1. fluorite-type SrF2: DFT-LDA cell volume per atom 15 Å3/atom [observed: volume = 15.54 Å³/atom (diffraction)]
2. Ga2SeS [P-6m2]: PBE+D3(BJ) cell volume per atom 23 Å3/atom
3. SiO2 [P6222]: PW91 cell volume per atom 14 Å3/atom [observed: volume = 13.23 Å³/atom (diffraction)]
4. Sc4TiN4P [Cm, monoclinic], -1.5% isotropic strain within the (100) plane: MACE-MPA-0 (machine-learned potential) cell volume per atom 12 Å3/atom
5. L12 Ni3Fe [Pm-3m], +1.6% biaxial strain in the (110) plane: EAM (force field) cell volume per atom 11 Å3/atom [observed: unstrained Ni3Fe (Pm-3m): volume = 11.14 Å³/atom (diffraction)]
6. 24R-SiC [R3m, rhombohedral], -0.75% uniaxial deformation along [0001]: PET-MAD-S 1.6 (machine-learned potential) cell volume per atom 10 Å3/atom [observed: unstrained SiC (24-layer polytype, R3m): volume = 10.37 Å³/atom (diffraction)]
7. GaH2F [P4/mmm, tetragonal]: DFT (PBE) cell volume per atom 12 Å3/atom
8. Ba2LaNbO6 [C2/m, monoclinic], -1.5% isotropic strain within the (010) plane: DFT (PBEsol) cell volume per atom 16 Å3/atom [observed: unstrained Ba2LaNbO6 (C2/m): volume = 15.61 Å³/atom (300 K, diffraction)]